Computed values

1. GeTiZr in P-62m, no. 189, at 15 GPa: r2SCAN meta-GGA unit cell dimension a 7.112 Å, c lattice constant 3.479 Å, ρ 6.921 g/cm³, mean distance to the closest neighbouring atom 2.659 Å, shortest bond length from Zr to its first coordination sphere 2.579 Å, longest Zr bond length in the first coordination shell 2.635 Å
2. wurtzite InSb in P63mc, at 1 GPa: r2SCAN meta-GGA volume 34.5 Å3/atom; vs lab value: InSb (F-43m) at ambient pressure: volume 33.98 Å³/atom (diffraction)
3. CuPd2Pt2 in Cmcm, no. 63: EAM (force field) Hill shear modulus 62.30 GPa, E_VRH 171.1 GPa, Poisson's ratio (Voigt–Reuss–Hill average) 0.373, polycrystalline longitudinal sound velocity 4.421 km/s, S-wave velocity of the polycrystalline material 1.988 km/s, Θ_D (elastic) 276.7 K
4. ordered Cs0.5K0.5CaSb in P4mm, no. 99, on the lattice of CsKCa2Bi2: MVS energy at which optical absorption first reaches 10 per micrometre 2.748 eV, spectral reflectance at 589 nm 20.43 %, n at 589 nm 2.650, k (589 nm) 0.000, n at 193 nm 1.133, k (193 nm) 1.009